## 4H-elemental silver (P63/mmc, #194)
PET-OMAD-S (machine-learned potential) results
mean atomic volume: 16.6 Å³ per atom
measured: volume = 18.04 Å³/atom (diffraction)

## tetragonal Ag2ZnSiSe4 (I-4, #82), +2% axial strain in the [100] direction
PBE0@PBE results
calculated energy band gap: 2.41 eV